First-principles data

With LDA, we obtain for MnSbSe2I (C2/m) (spins ferromagnetic) a V/N of 24.8 Å³/atom. In experiments on MnSbSe2I (C2/m), the volume is 27.15 Å³/atom (153 K, diffraction).

Calculations on WReS2Te2 (P-6m2) with PBE+D3(BJ) yield a V/N of 19.9 Å³/atom.

Calculations on ordered NbS1.5Se0.5 (P3m1) with GFN1-xTB (tight binding) (remark: doubtful: it relaxed to a cell whose proportions differ from the given one's by over 8%) yield a V/N of 16.5 Å³/atom.

With PBE, we obtain for HoV2Fe10 (Immm) a V/N of 12.8 Å³/atom.

With GFN1-xTB (tight binding), we obtain for ordered AlP0.75As0.25 (Amm2) (+2.4% uniaxial strain along [010]) a V/N of 21.6 Å³/atom.

With PBE, we obtain for GaAl6PAs6 (Imm2) a V/N of 23.2 Å³/atom.

Calculations on Au3Cu3Sn2 (Amm2) (+3% uniaxial strain along [100]) with PBEsol yield a V/N of 16.5 Å³/atom.

With WC, we obtain for PtCu4 (R-3m) (+0.5% biaxial strain in the (0001) plane) a V/N of 12.4 Å³/atom.

With PBEsol, we obtain for TaNb2P3 (I4/mmm) a V/N of 15.8 Å³/atom.

With rev-vdW-DF2, we obtain for WReSe4 (P-6m2) a V/N of 20.4 Å³/atom.

Calculations on tantalum pentoxide (I4/mmm) with PBEsol yield a V/N of 18.9 Å³/atom. When Ta2O5 (Pmmm) is measured, the volume is 12.73 Å³/atom (diffraction).

Calculations on Sr2ZrTiO6 (P4/mmm) with AM05 yield a V/N of 13.1 Å³/atom.

Calculations on ordered CdS0.25Se0.75 (Cm) (+1% uniaxial strain along [010]) with AM05 yield a V/N of 27.8 Å³/atom.

With MACE-MPA-0 (machine-learned potential), we obtain for Nb8N5 (P4/mmm) a V/N of 12.8 Å³/atom.

Calculations on La2LuAlO6 (R3) with PBE yield a V/N of 14.2 Å³/atom.

With PET-MAD-S 1.6+D3(BJ) (machine-learned potential), we obtain for α-NaFeO2-type potassium bismuth sulfide a V/N of 26.8 Å³/atom. Experimentally, it has a volume of 27.18 Å³/atom (293 K, diffraction).

Calculations on alpha-SnS (Pnma) with vdW-DF2 yield a V/N of 30.0 Å³/atom. Measurements on it find a volume of 24.31 Å³/atom (diffraction).

Calculations on PbSiC2 (R3m) (-2% biaxial strain in the (0001) plane) with CHGNet 0.3.0+D3(BJ) (machine-learned potential) yield a V/N of 13.4 Å³/atom.

With PET-OMAD-S+D3(BJ) (machine-learned potential), we obtain for Mg2Zn5O7 (R3m) (at 16 GPa) a V/N of 10.6 Å³/atom.

Calculations on SrLa (Pm-3m) with PBEsol yield a V/N of 42.0 Å³/atom.

Calculations on CoNi2Cu2 (R-3m) (-0.5% biaxial strain in the (0001) plane) with PBEsol yield a V/N of 10.7 Å³/atom.

Calculations on In3SbP2 (I-4m2) (-1% biaxial strain in the (110) plane) with WC yield a V/N of 28.5 Å³/atom.

Calculations on CsHgSbSe3 (Cmc2_1) (-1% biaxial strain in the (100) plane) with LDA yield a V/N of 29.3 Å³/atom.

With PBEsol, we obtain for dolomite CaMgC2O6 (R-3) a V/N of 10.6 Å³/atom. In the lab, CaMgC2O6 (R-3) shows a volume of 10.67 Å³/atom (297 K, diffraction).